Calculated properties

## Mn$_4$SiO$_7$ (space group P6$_3$), at 300 K
r²SCAN+U results
κ$_L$ ∥ a (within one 100 nm grain): 2.2 W m-1 K-1
b-axis lattice thermal conductivity of a single 100 nm grain: 2.2 W m-1 K-1
lattice thermal conductivity along the c axis within a single 100 nm grain: 5.3 W m-1 K-1

## Dy-Al compound DyAl$_3$ (space group R$\bar{3}$m)
r2SCAN results
percent a-axis strain at 1% volumetric strain: 0.39
percentage lattice strain Δc/c at 1% volume dilatation: 0.21

## 15R-ZnS (space group R3m)
r2SCAN results
remark: signs depend on the cell's orientation
nonlinear optical coefficient d$_{33}$: 11.3 pm/V
nonlinear optical coefficient d$_{31}$: -4.57 pm/V
nonlinear optical coefficient d$_{22}$: 1.59 pm/V

## TaO(PO4) (space group Pnma), electrons
r²SCAN + spin-orbit coupling results
maximum PF/τ at room temperature: 23 ×10¹⁰ W/(m K² s)
maximum PF/τ at 600 K: 36 ×10¹⁰ W/(m K² s)
maximum PF/τ at 900 K: 41 ×10¹⁰ W/(m K² s)

## Ga2V2O7 (space group C2/c), at 600 K
r²SCAN+U results
third- to second-order force ratio F$_3$/F$_2$ in percent at classical thermal displacements: 22
4ph percentage of the scattering rate of heat-carrying modes: 17
coherence contribution to lattice thermal conductivity in percent: 48

## silver magnesium tin telluride Ag$_2$MgSnTe$_4$ (space group I$\bar{4}$2m)
HSE06 + spin-orbit coupling results
undoped Seebeck coefficient at 600 K: -294 uV/K
undoped Seebeck coefficient at 900 K: -148 uV/K

## Ba$_5$Sb$_3$F (space group I4/mcm), mobile electrons
r²SCAN + spin-orbit coupling results
remark: The undoped crystal's own electrons and holes change the coefficient by 10 μV/K or more up to 10¹⁸ per cm³ at 900 K, and the second set's often at heavier doping and lower temperature too. Those values hang on the gap, and on giving electrons and holes the same relaxation time. r2SCAN usually makes a gap too narrow. HSE06 gives these bands a gap of 0.95 eV
maximum PF/τ at room temperature: 11 ×10¹⁰ W/(m K² s)
maximum PF/τ at 600 K: 25 ×10¹⁰ W/(m K² s)
maximum PF/τ at 900 K: 32 ×10¹⁰ W/(m K² s)

## lanthanum niobium oxide La$_6$NbO$_{12}$ (space group R$\bar{3}$)
r2SCAN results
298 K rms displacement ⟨u_c²⟩^(1/2) of lanthanum atoms: 0.077 Å
square root of the mean-square displacement (MSD) of La along an axis normal to c at 298 K: 0.082 Å
298 K rms displacement ⟨u_c²⟩^(1/2) of niobium atoms: 0.071 Å
square root of the mean-square displacement (MSD) of Nb along an axis normal to c at 298 K: 0.070 Å
298 K rms displacement ⟨u_c²⟩^(1/2) of oxygen atoms: 0.093 Å
square root of the mean-square displacement (MSD) of O along an axis normal to c at 298 K: 0.094 Å

## platinum(II) sulfate (space group P4$_2$/m)
r2SCAN results
average phonon frequency of the Pt atoms: 143 cm⁻¹
average phonon frequency of the S atoms: 671 cm⁻¹
average phonon frequency of the O atoms: 555 cm⁻¹

## CsCl-type PrCd
r2SCAN results
remark: without LO-TO splitting
ω$_{max}$(Γ): 104 cm⁻¹

## SrMo$_2$O$_4$(AsO$_4$)$_2$ (space group P2$_1$/c), mobile electrons
r²SCAN + spin-orbit coupling results
thermopower S with 1e+18 carriers/cm³ at 600 K: -768 uV/K
thermopower S with 1e+19 carriers/cm³ at 600 K: -569 uV/K
thermopower S with 1e+20 carriers/cm³ at 600 K: -372 uV/K
thermopower S with 1e+21 carriers/cm³ at 600 K: -181 uV/K

## rubidium neodymium oxide RbNdO$_2$ (space group R$\bar{3}$m), at 600 K
r2SCAN results
median phonon group velocity (heat-carrying modes, κ$_{max}$ direction): 2.0 km s⁻¹
median lifetime of heat-carrying phonons along the direction of highest thermal conductivity: 2.6 ps

## Ba4LaTiNb3O15 (space group P3m1)
r2SCAN results
NLO coefficient d$_{powder}$: 0.55 pm/V
largest second-harmonic generation d coefficient for all-parallel polarisations: 0.70 pm/V
Miller's delta: 0.009 pm/V

## Mg3ZnS4 (space group P-43m), holes
HSE06 + spin-orbit coupling results
thermopower S with 1e+18 carriers/cm³ at room temperature: 652 uV/K
thermopower S with 1e+19 carriers/cm³ at room temperature: 455 uV/K
thermopower S with 1e+20 carriers/cm³ at room temperature: 266 uV/K
thermopower S with 1e+21 carriers/cm³ at room temperature: 112 uV/K

## tetragonal zircon BiVO4 (space group I41/amd), holes
HSE06 + spin-orbit coupling results
thermopower S with 1e+18 carriers/cm³ at room temperature: 544 uV/K
thermopower S with 1e+19 carriers/cm³ at room temperature: 348 uV/K
thermopower S with 1e+20 carriers/cm³ at room temperature: 166 uV/K
thermopower S with 1e+21 carriers/cm³ at room temperature: 57 uV/K

## boron nitride (space group Fmm2), mobile electrons
r²SCAN + spin-orbit coupling results
thermopower S with 1e+18 carriers/cm³ at 600 K: -540 uV/K
thermopower S with 1e+19 carriers/cm³ at 600 K: -344 uV/K
thermopower S with 1e+20 carriers/cm³ at 600 K: -161 uV/K
thermopower S with 1e+21 carriers/cm³ at 600 K: -48 uV/K

## scandium dihydrogen phosphate (space group R3c)
r2SCAN results
root-mean-square displacement of Sc along one axis at 0 K: 0.042 Å
root-mean-square displacement of H along one axis at 0 K: 0.144 Å
root-mean-square displacement of P along one axis at 0 K: 0.048 Å
root-mean-square displacement of O along one axis at 0 K: 0.073 Å

## Zr-Pd-Pt compound ZrPd$_2$Pt$_5$ (space group I4/mmm)
r2SCAN results
electrical resistivity along the a axis at room temperature: 21 micro-ohm cm
c-axis resistivity at room temperature: 50 micro-ohm cm

## CdZnGe$_2$As$_4$ (space group I$\bar{4}$)
r2SCAN results
average phonon frequency of the Cd atoms: 107 cm⁻¹
average phonon frequency of the Zn atoms: 141 cm⁻¹
average phonon frequency of the Ge atoms: 187 cm⁻¹
average phonon frequency of the As atoms: 177 cm⁻¹

## potassium lithium iridium oxide KLi$_6$IrO$_6$ (space group R$\bar{3}$m)
r2SCAN results
phonon free energy at 50 K: 75 meV atom⁻¹
phonon free energy at 100 K: 74 meV atom⁻¹
phonon free energy at 200 K: 68 meV atom⁻¹
phonon free energy at 298 K: 55 meV atom⁻¹
phonon free energy at 600 K: -18 meV atom⁻¹
phonon free energy at 1000 K: -170 meV atom⁻¹

## GaSiO$_3$ (space group P$\bar{3}$1m)
r2SCAN results
remark: without LO-TO splitting
ω$_{max}$(Γ): 828 cm⁻¹

## Zn$_2$InPN$_4$ (space group Pmn2$_1$), mobile electrons
r²SCAN + spin-orbit coupling results
maximum PF/τ at room temperature: 2.1 ×10¹⁰ W/(m K² s)
maximum PF/τ at 600 K: 5.8 ×10¹⁰ W/(m K² s)
maximum PF/τ at 900 K: 10 ×10¹⁰ W/(m K² s)

## SrGeV2O8 (space group C2/c), at 600 K
r2SCAN results
phonon frequency below which 50% of the heat is carried for a grain size of 100 nm: 62 cm⁻¹
phonon frequency below which 90% of the heat is carried for a grain size of 100 nm: 445 cm⁻¹

## tin(IV) pyrophosphate (space group P$\bar{1}$)
r2SCAN results
phonon free energy at 50 K: 98 meV atom⁻¹
phonon free energy at 100 K: 96 meV atom⁻¹
phonon free energy at 200 K: 89 meV atom⁻¹
phonon free energy at 298 K: 76 meV atom⁻¹
phonon free energy at 600 K: 6 meV atom⁻¹
phonon free energy at 1000 K: -137 meV atom⁻¹

## Dy2W3O12 (space group C2/c)
r2SCAN results
constant-volume specific heat capacity at 298 K: 0.293 J g⁻¹ K⁻¹

## manganese scandium sulfide MnSc$_2$S$_4$ (space group C2/m), at 600 K
r2SCAN results
cutoff frequency for 50% of the phonon heat transport: 67 cm⁻¹
cutoff frequency for 90% of the phonon heat transport: 232 cm⁻¹

## SbSe (space group Imm2)
HSE06 + spin-orbit coupling results
undoped Seebeck coefficient at room temperature in the density-of-states scattering model: -4 uV/K
undoped Seebeck coefficient at 600 K in the density-of-states scattering model: 31 uV/K
undoped Seebeck coefficient at 900 K in the density-of-states scattering model: 27 uV/K

## strontium yttrium indium sulfide Sr$_2$YInS$_5$ (space group Cmc2$_1$)
r2SCAN results
highest infrared-active longitudinal optical mode frequency: 370 cm⁻¹

## epsilon-VO(PO4) (space group Cc)
r2SCAN results
mean atomic volume: 12 Å³ per atom
lab value: VO(PO4) (Pnma): volume = 11.87 Å³/atom (diffraction)

## Cu$_2$ZnSnSeS$_3$ (space group P1), mobile electrons
r²SCAN + spin-orbit coupling results
remark: The undoped crystal's own electrons and holes change the coefficient by 10 μV/K or more up to 10¹⁸ per cm³ at 600 K and up to 10¹⁹ at 900 K, and the second set's often at heavier doping and lower temperature too. Those values hang on the gap, and on giving electrons and holes the same relaxation time. r2SCAN usually makes a gap too narrow. HSE06 gives these bands a gap of 1.16 eV
(PF/τ)_max (300 K, abs(S) ≥ 100 μV/K): 1.2 ×10¹⁰ W/(m K² s)
(PF/τ)_max (600 K, abs(S) ≥ 100 μV/K): 4.2 ×10¹⁰ W/(m K² s)

## Na5H7Se4O18 (space group P-1), holes
HSE06 + spin-orbit coupling results
remark: The holes are so heavy that they may hop rather than move in bands, which the calculation assumes
thermopower S with 1e+18 carriers/cm³ at 600 K: 801 uV/K
thermopower S with 1e+19 carriers/cm³ at 600 K: 602 uV/K
thermopower S with 1e+20 carriers/cm³ at 600 K: 403 uV/K
thermopower S with 1e+21 carriers/cm³ at 600 K: 199 uV/K

## Cd$_4$Be$_3$Si$_3$O$_{12}$Se (space group P$\bar{4}$3n)
r2SCAN results
remark: signs depend on the cell's orientation
piezoelectric strain constant d14: 3.8 pC/N